{"compound": "Ge₂BiSb₃Te₈", "space_group": "Cm, #8", "system": "at 2 GPa", "method": "GGA-PBEsol", "V/N [Å3/atom]": 28.3}
{"compound": "Al₃PAs₂", "space_group": "P3m1, #156", "system": "biaxially strained by +1% in the (0001) plane", "method": "GGA-PBEsol", "energy relative to the unstrained structure [meV/atom]": 2.199, "average in-plane stress (tensile positive) [GPa]": 1.623}
{"compound": "W₂Mo₂STe₇", "space_group": "Pm, #6", "system": "+1% strain applied along the [100] axis", "method": "LDA", "harmonic average of the effective mass of holes over crystal directions [mₑ]": 2.256}
{"compound": "LiPSe₂", "space_group": "Cc, #9", "system": "biaxially strained by +2.4% in the (100) plane", "method": "HSE06@PBE", "calculated VBM–CBM gap [eV]": 1.81}
{"compound": "monoclinic iron orthoniobate", "space_group": "P2/c, #13", "lab value": "volume = 10.82 Å³/atom (diffraction)", "method": "r²SCAN", "remark": "not the ground state", "V/N [Å3/atom]": 10.9}
{"compound": "W₃Mn", "space_group": "R-3m, #166", "method": "PET-OMat-S (machine-learned potential)", "remark": "without LO-TO splitting", "highest optical phonon frequency at Γ [cm-1]": 234}
{"compound": "Mg₂Co₃Ni₃C₂", "space_group": "P-4m2, #115", "method": "MACE-MPA-0 (machine-learned potential)", "VRH shear modulus G [GPa]": 71.64, "E_VRH [GPa]": 186.9, "C11 [GPa]": 290.6, "C12 [GPa]": 93.71, "C13 [GPa]": 94.60, "C33 [GPa]": 288.1}
{"compound": "Ni3CoAl6", "space_group": "P3m1", "method": "GGA-PBEsol", "E_f [eV atom⁻¹]": -0.57}
{"compound": "Mg₃S₂Se", "space_group": "P3m1, #156", "method": "PBE+D3(BJ)", "calculated VBM–CBM gap [eV]": 2.46}
{"compound": "Ge₅Si₇", "space_group": "Cm, #8", "method": "GGA-PBE", "V/N [Å3/atom]": 22.2}
{"compound": "monoclinic sodium nickelate", "system": "biaxially strained by -3.6% in the (001) plane", "method": "r²SCAN", "net spin moment [μ_B/atom]": 0.25}
{"compound": "PtNi6CuAl8", "space_group": "Pmmm", "method": "LDA", "E_f [eV atom⁻¹]": -0.69}